Computed values

crystal; symmetry; case; method; result; experiment
KYBe₂F₈; R32; -; HSE; net magnetic moment μ 0.00 μB/atom; -
NpRu2Al; Fm-3m; -; r²SCAN; "modulus of rigidity 61.3 GPa; Young's modulus of elasticity 166 GPa"; -
NiV₃S₆; C2/m; -; r²SCAN; net magnetic moment μ 0.30 μB/atom; -
Tl3AsS3; R3c; -; r²SCAN+rVV10; net magnetic moment μ 0.00 μB/atom; -
Sc₄OsCl₄; C2/c; -; r²SCAN; mean atomic volume 21.9 Å³ per atom; -
Rb3CuCl5; P-1; -; r²SCAN+rVV10; E_form -1.75 eV per atom; -
Ba₂GdMoO₆; I4/m; -; r²SCAN; mean atomic volume 15.1 Å³ per atom; -
GeAs2; Pbam; -; r²SCAN+rVV10; calculated energy gap 0.94 eV; band gap = 1.06 eV
LiSc₂Al₃; R3̄m; -; GGA-PBE; mean atomic volume 18.2 Å³ per atom; -
Ni2PtZn5; I4/mmm; -; r²SCAN; net magnetic moment μ 0.00 μB/atom; -
Mn₄OSe₃; P4̄m2; -; r²SCAN+rVV10; "maximum local magnetic moment 4.20 μB; μ_0M_s 0.00 T; lowest energy among non-FM spin configurations, referenced to FM -211.7 meV per magnetic atom"; -
EuCu₄P₃; P4/mmm; -; r²SCAN; "modulus of rigidity 57 GPa; Young's modulus of elasticity 146 GPa"; -
K₅Te₃; I4/mcm; -; GGA-PBE; "maximum local magnetic moment 0.31 μB; μ_0M_s 0.03 T; lowest energy among non-FM spin configurations, referenced to FM 0.0 meV per magnetic atom"; -
Ti2PtBi2; P-3m1; no spin; r²SCAN+D4; mean atomic volume 22.9 Å³ per atom; -
LuOF; Pca21; -; HSE; E_form -3.97 eV per atom; -
KAlSi₂O₆; I4₁; -; r²SCAN0; calculated energy gap 7.87 eV; -